First-principles data

When Cr2Ru5Rh5 (Pmma) (2/2 SL) is calculated with SevenNet-0 (machine-learned potential) (remark: doubtful: it relaxed to a cell whose proportions differ from the given one's by over 8%), the enthalpy of formation is 0.06 eV/atom.
We ran rev-vdW-DF2 on SnZnTe2 (P63mc) and found that its enthalpy of formation is -0.23 eV/atom.
We ran vdW-DF2 on ZrTiSi4 (Amm2) (1/1 SL) and found that its density of states within about 0.4 eV of the Fermi energy is 0.283 states/eV per atom.
We ran MACE-MPA-0 (machine-learned potential) on MgTaPt2 (P4/mmm) and found that its enthalpy of formation is -0.77 eV/atom.
In the lab, PbTiO3 (P4mm) shows a refractive index of 2.668 (ceramic, at 633 nm, 300 K, ellipsometry). We ran r²SCAN on macedonite (lead(II) titanate) (remark: doubtful: it relaxed to a cell whose proportions differ from the given one's by over 8%) and found that its E_onset (α = 10 μm⁻¹) is 3.557 eV, its optical reflectance for 589 nm light is 20.47 %, its n(589 nm) is 2.652, its absorption index k at 589 nm is 0.000, its n(193 nm) is 2.522 and its absorption index k at 193 nm is 1.623.
We ran r²SCAN on B27 titanium monosilicide and found that its V/N is 14.8 Å³/atom.
When SiGeS4 (Pc) (2 + 2 superlattice) is calculated with GGA-PBEsol, the V/N is 22.5 Å³/atom.
When Sc6In2CN (P4/mmm) (2 + 2 superlattice) is calculated with r²SCAN, the crystallographic density Dx is 4.764 g/cm³, the average distance from each atom to its closest neighbor is 2.434 Å, the a is 4.508 Å, the c lattice constant is 18.02 Å, the mean bond length at the N site for 6-fold coordination is 2.247 Å and the mean bond length at the C site for 6-fold coordination is 2.260 Å.
We ran PBEsol+D3(BJ) on Ba4Mg3Cd (Im-3m) and found that its density of states within about 0.4 eV of the Fermi energy is 0.960 states/eV per atom.
When MoMnFeGa (F-43m) is calculated with r²SCAN, the density of states within about 0.4 eV of the Fermi energy is 0.353 states/eV per atom.
When FeCoNiPt (Pmm2) (1/1 SL) is calculated with PET-OMat-S (machine-learned potential), the Voigt–Reuss–Hill shear modulus is 94.16 GPa, the polycrystalline Young's modulus (Hill) is 230.4 GPa, the highest phonon frequency at q = 0 for the cell used in the calculation is 245.2 1/cm, the Poisson's ratio νH in the Hill approximation is 0.224, the longitudinal acoustic velocity (polycrystalline average) is 4.627 km/s and the transverse elastic wave velocity in the polycrystal is 2.760 km/s.
When La2Co2NiPt (Pmna) (2 + 2 superlattice) is calculated with GGA-PBEsol, the enthalpy of formation is -0.32 eV/atom.
When Sr2Pt6BC (P4mm) (1 + 1 superlattice) is calculated with HSE, the density of states within about 0.4 eV of the Fermi energy is 0.215 states/eV per atom.
We ran r²SCAN on Ni4InSb (F-43m) (remark: doubtful: the average over energy may be far from the value at the Fermi level itself, and can even change the other way) and found that its density of states within about 0.4 eV of the Fermi energy is 0.740 states/eV per atom.
When YNiPtB2C (Cmmm) (2/2 SL) is calculated with GGA-PBEsol, the enthalpy of formation is -0.60 eV/atom.
We ran GGA-PBEsol on SbP5 (Cm) and found that its V/N is 18.9 Å³/atom.
We ran DFT-LDA on Nb3Ti2Mo2 (R-3m) and found that its density of states within about 0.4 eV of the Fermi energy is 1.184 states/eV per atom.
We ran GGA-PBEsol on Zr6GeBi2 (P-6) and found that its enthalpy of formation is -0.49 eV/atom.
When In2AlGaSe6 (R3m) (1/1 SL) is calculated with r²SCAN+D3(BJ), the crystallographic density Dx is 5.231 g/cm³, the average distance from each atom to its closest neighbor is 2.488 Å, the a is 3.917 Å, the c lattice constant is 57.34 Å, the mean bond length at the Ga site for 4-fold coordination is 2.452 Å and the mean bond length at the Al site for 4-fold coordination is 2.431 Å.
We ran PET-OMat-S (machine-learned potential) on Zr2Co2Pd (Immm) and found that its Voigt–Reuss–Hill shear modulus is 33.67 GPa, its polycrystalline Young's modulus (Hill) is 94.16 GPa, its highest phonon frequency at q = 0 for the cell used in the calculation is 275.1 1/cm, its Poisson's ratio νH in the Hill approximation is 0.399, its longitudinal acoustic velocity (polycrystalline average) is 4.876 km/s and its transverse elastic wave velocity in the polycrystal is 2.002 km/s.
We ran GGA-PBEsol on BaMg2Co (Cmcm) and found that its density of states within about 0.4 eV of the Fermi energy is 1.002 states/eV per atom, its degree of spin polarisation around EF is -21.46 % and its maximum spin magnetic moment on a single atom is 0.397 μB.
When Ag2Sb2TeSe (Pmc21) (1/1 SL) is calculated with MS-PBEl, the density of states within about 0.4 eV of the Fermi energy is 0.113 states/eV per atom.
We ran MACE-MPA-0 (machine-learned potential) on Ta4WRu (P4/mmm) and found that its V/N is 17.0 Å³/atom.
We ran r²SCAN on In4HgSeTeS (P2/m) (1/1 SL) and found that its enthalpy of formation is -0.37 eV/atom.